DFT results

[DFT-PBEsol] Ta2W3Ni (space group R-3m) (remark: doubtful): phonon contribution to the basal-plane electrical resistivity at 300 K = 65.19 uOhm cm, phonon-limited resistivity along the c axis at 300 K = 95.19 uOhm cm, electron-phonon coupling constant λ = 0.779, electronic mean free path at T = 300 K = 1.486 nm
[DFT (r2SCAN)] scandium copper zinc silicide Sc₃CuZn₃Si₂ (space group P6̄2m, no. 189): phonon contribution to the basal-plane electrical resistivity at 300 K = 32.41 uOhm cm, phonon-limited resistivity along the c axis at 300 K = 17.68 uOhm cm, electron-phonon coupling constant λ = 0.153, electronic mean free path at T = 300 K = 12.56 nm
[DFT (r2SCAN)] zirconium molybdenum silicide ZrMoSi (space group P6̄2m, no. 189) (remark: doubtful): phonon contribution to the basal-plane electrical resistivity at 300 K = 196.6 uOhm cm, phonon-limited resistivity along the c axis at 300 K = 89.10 uOhm cm, electron-phonon coupling constant λ = 1.097, electronic mean free path at T = 300 K = 1.321 nm
[DFT-PBEsol] Ir-Pt compound IrPt₂ (space group I4/mmm, no. 139): phonon contribution to the basal-plane electrical resistivity at 300 K = 11.48 uOhm cm, phonon-limited resistivity along the c axis at 300 K = 12.10 uOhm cm, electron-phonon coupling constant λ = 0.631, electronic mean free path at T = 300 K = 3.892 nm
[DFT (r2SCAN)] zirconium titanium carbide ZrTi₃C₄ (space group I4/mmm, no. 139): phonon contribution to the basal-plane electrical resistivity at 300 K = 19.27 uOhm cm, phonon-limited resistivity along the c axis at 300 K = 16.61 uOhm cm, electron-phonon coupling constant λ = 0.232, electronic mean free path at T = 300 K = 17.27 nm
[DFT-PBEsol] SrPd2P2 (space group I4/mmm): phonon contribution to the basal-plane electrical resistivity at 300 K = 29.03 uOhm cm, phonon-limited resistivity along the c axis at 300 K = 11.79 uOhm cm, electron-phonon coupling constant λ = 0.436, electronic mean free path at T = 300 K = 7.616 nm; vs experiment: electron–phonon coupling constant = 0.42 (single crystal, by McMillan's formula)
[DFT (r2SCAN)] Zr-Mg-Sn compound Zr₄MgSn (space group I422, no. 97): phonon contribution to the basal-plane electrical resistivity at 300 K = 106.1 uOhm cm, phonon-limited resistivity along the c axis at 300 K = 60.67 uOhm cm, electron-phonon coupling constant λ = 0.439, electronic mean free path at T = 300 K = 2.598 nm
[DFT (r2SCAN)] CaCo₂SiGe (space group I4mm, no. 107): phonon contribution to the basal-plane electrical resistivity at 300 K = 15.86 uOhm cm, phonon-limited resistivity along the c axis at 300 K = 8.915 uOhm cm, electron-phonon coupling constant λ = 0.173, electronic mean free path at T = 300 K = 14.27 nm
[DFT-PBEsol] Mo-Cu-Zn compound MoCuZn₂ (space group P4/mmm, no. 123) (remark: doubtful: the k-mesh, or the interpolation on it, may be too coarse): phonon contribution to the basal-plane electrical resistivity at 300 K = 7.354 uOhm cm, phonon-limited resistivity along the c axis at 300 K = 10.03 uOhm cm, electron-phonon coupling constant λ = 0.296, electronic mean free path at T = 300 K = 14.01 nm
[DFT (r2SCAN)] Cu-In compound Cu₃In (space group P6₃/mmc, no. 194): phonon contribution to the basal-plane electrical resistivity at 300 K = 6.110 uOhm cm, phonon-limited resistivity along the c axis at 300 K = 4.659 uOhm cm, electron-phonon coupling constant λ = 0.323, electronic mean free path at T = 300 K = 15.34 nm
[DFT (r2SCAN)] Sr-Rh-Al compound Sr₂Rh₃Al (space group R3̄m, no. 166): phonon contribution to the basal-plane electrical resistivity at 300 K = 28.91 uOhm cm, phonon-limited resistivity along the c axis at 300 K = 23.24 uOhm cm, electron-phonon coupling constant λ = 0.341, electronic mean free path at T = 300 K = 7.518 nm
[DFT (r2SCAN)] TaTi2N3 (space group R32): phonon contribution to the basal-plane electrical resistivity at 300 K = 40.11 uOhm cm, phonon-limited resistivity along the c axis at 300 K = 66.04 uOhm cm, electron-phonon coupling constant λ = 0.809, electronic mean free path at T = 300 K = 2.122 nm
[DFT (r2SCAN)] Sr-Zn-Al compound SrZn₂Al₂ (space group I4/mmm, no. 139), constrained to the LaZn₂Al₂ lattice: phonon contribution to the basal-plane electrical resistivity at 300 K = 8.588 uOhm cm, phonon-limited resistivity along the c axis at 300 K = 10.49 uOhm cm, electron-phonon coupling constant λ = 0.307, electronic mean free path at T = 300 K = 14.63 nm
[DFT (r2SCAN)] Hf4N3 (space group I4/mmm): phonon contribution to the basal-plane electrical resistivity at 300 K = 46.76 uOhm cm, phonon-limited resistivity along the c axis at 300 K = 42.26 uOhm cm, electron-phonon coupling constant λ = 0.801, electronic mean free path at T = 300 K = 3.804 nm
[DFT (r2SCAN)] La-Pt-Ni-Zn compound LaPtNiZn (space group R3m, no. 160): phonon contribution to the basal-plane electrical resistivity at 300 K = 18.25 uOhm cm, phonon-limited resistivity along the c axis at 300 K = 42.84 uOhm cm, electron-phonon coupling constant λ = 0.318, electronic mean free path at T = 300 K = 7.561 nm
[DFT (r2SCAN)] Ba-La-Zn-Sn compound BaLaZn₂Sn₂ (space group P3̄m1, no. 164): phonon contribution to the basal-plane electrical resistivity at 300 K = 74.82 uOhm cm, phonon-limited resistivity along the c axis at 300 K = 3284 uOhm cm, electron-phonon coupling constant λ = 0.480, electronic mean free path at T = 300 K = 3.817 nm
[DFT (r2SCAN)] MoTaC2 (space group P63/mmc): phonon contribution to the basal-plane electrical resistivity at 300 K = 32.01 uOhm cm, phonon-limited resistivity along the c axis at 300 K = 79.47 uOhm cm, electron-phonon coupling constant λ = 0.790, electronic mean free path at T = 300 K = 2.759 nm
[DFT (r2SCAN)] Ca-Ag-In compound CaAgIn (space group I4/mmm, no. 139): phonon contribution to the basal-plane electrical resistivity at 300 K = 11.29 uOhm cm, phonon-limited resistivity along the c axis at 300 K = 99.23 uOhm cm, electron-phonon coupling constant λ = 0.333, electronic mean free path at T = 300 K = 13.60 nm
[DFT (r2SCAN)] Ta-Ru-Ag compound TaRu₂Ag (space group I4̄m2, no. 119) (remark: doubtful): phonon contribution to the basal-plane electrical resistivity at 300 K = 114.7 uOhm cm, phonon-limited resistivity along the c axis at 300 K = 142.4 uOhm cm, electron-phonon coupling constant λ = 1.850, electronic mean free path at T = 300 K = 1.176 nm
[DFT-PBEsol] Hf-Pd-In compound Hf₂PdIn (space group P4/mmm, no. 123), constrained to the Hf₂CuIn lattice: phonon contribution to the basal-plane electrical resistivity at 300 K = 30.58 uOhm cm, phonon-limited resistivity along the c axis at 300 K = 23.73 uOhm cm, electron-phonon coupling constant λ = 0.472, electronic mean free path at T = 300 K = 4.768 nm
[DFT-PBEsol] hafnium mononitride (space group P6₃/mmc, no. 194): phonon contribution to the basal-plane electrical resistivity at 300 K = 25.00 uOhm cm, phonon-limited resistivity along the c axis at 300 K = 7.007 uOhm cm, electron-phonon coupling constant λ = 0.355, electronic mean free path at T = 300 K = 10.16 nm; vs experiment: HfN (NaCl type, Fm-3m): resistivity = 32 μΩ cm; HfN (cubic, Fm-3m): resistivity = 33 μΩ cm (298 K)
[DFT-PBEsol] HfMgAl2 (space group P4/mmm), on the lattice of HfZnAl2: phonon contribution to the basal-plane electrical resistivity at 300 K = 5.568 uOhm cm, phonon-limited resistivity along the c axis at 300 K = 5.326 uOhm cm, electron-phonon coupling constant λ = 0.141, electronic mean free path at T = 300 K = 28.04 nm
[DFT (r2SCAN)] Si₄C₃Ge (space group P4̄3m, no. 215), (001) biaxial strain, ε = -1.5% (remark: doubtful): phonon contribution to the basal-plane electrical resistivity at 300 K = 40.13 uOhm cm, phonon-limited resistivity along the c axis at 300 K = 40.72 uOhm cm, electron-phonon coupling constant λ = 0.160, electronic mean free path at T = 300 K = 20.70 nm
[DFT-PBEsol] α-Ti (space group P63/mmc): phonon contribution to the basal-plane electrical resistivity at 300 K = 51.95 uOhm cm, phonon-limited resistivity along the c axis at 300 K = 49.80 uOhm cm, electron-phonon coupling constant λ = 0.634, electronic mean free path at T = 300 K = 2.541 nm; vs experiment: resistivity = 46.9 μΩ cm (hcp (α), single crystal, in the basal plane, 300 K), resistivity = 48 μΩ cm (single crystal, along c, 273 K), electron–phonon coupling constant = 0.38 (by McMillan's formula, from Tc and Debye temperature, mu* = 0.13)
[DFT-PBEsol] Ta-Pd compound TaPd₃ (space group I4/mmm, no. 139), constrained to the TaNi₃ lattice: phonon contribution to the basal-plane electrical resistivity at 300 K = 4.514 uOhm cm, phonon-limited resistivity along the c axis at 300 K = 5.996 uOhm cm, electron-phonon coupling constant λ = 0.130, electronic mean free path at T = 300 K = 28.16 nm
[DFT (r2SCAN)] Mg-Ti-Ga compound MgTiGa₂ (space group P4/mmm, no. 123): phonon contribution to the basal-plane electrical resistivity at 300 K = 11.36 uOhm cm, phonon-limited resistivity along the c axis at 300 K = 9.547 uOhm cm, electron-phonon coupling constant λ = 0.179, electronic mean free path at T = 300 K = 14.93 nm
[DFT (r2SCAN)] Zr3MoRh2 (space group P4/mmm): phonon contribution to the basal-plane electrical resistivity at 300 K = 22.41 uOhm cm, phonon-limited resistivity along the c axis at 300 K = 31.29 uOhm cm, electron-phonon coupling constant λ = 0.486, electronic mean free path at T = 300 K = 6.778 nm
[DFT-PBEsol] Nb₄InB₂P (space group P6̄m2, no. 187) (remark: doubtful): phonon contribution to the basal-plane electrical resistivity at 300 K = 39.95 uOhm cm, phonon-limited resistivity along the c axis at 300 K = 33.89 uOhm cm, electron-phonon coupling constant λ = 0.176, electronic mean free path at T = 300 K = 15.55 nm
[DFT (r2SCAN)] HfCo2Si2 (space group I4/mmm): phonon contribution to the basal-plane electrical resistivity at 300 K = 18.09 uOhm cm, phonon-limited resistivity along the c axis at 300 K = 7.464 uOhm cm, electron-phonon coupling constant λ = 0.221, electronic mean free path at T = 300 K = 11.19 nm
[DFT-PBEsol] ZrTaAlC (space group P63mc), on the lattice of TiTaAlC: phonon contribution to the basal-plane electrical resistivity at 300 K = 11.85 uOhm cm, phonon-limited resistivity along the c axis at 300 K = 13.54 uOhm cm, electron-phonon coupling constant λ = 0.194, electronic mean free path at T = 300 K = 15.30 nm
[DFT (r2SCAN)] Cu-In-Sn compound Cu₆InSn (space group P6̄m2, no. 187), constrained to the Ni₆InSn lattice: phonon contribution to the basal-plane electrical resistivity at 300 K = 5.077 uOhm cm, phonon-limited resistivity along the c axis at 300 K = 3.761 uOhm cm, electron-phonon coupling constant λ = 0.237, electronic mean free path at T = 300 K = 19.58 nm
[DFT-PBEsol] Ta2N (space group P-31m): phonon contribution to the basal-plane electrical resistivity at 300 K = 35.47 uOhm cm, phonon-limited resistivity along the c axis at 300 K = 17.87 uOhm cm, electron-phonon coupling constant λ = 0.374, electronic mean free path at T = 300 K = 6.427 nm; vs experiment: Ta2N (hexagonal, P63/mmc): resistivity = 263 μΩ cm; Ta2N (phase not stated): resistivity = 263 μΩ cm (293 K)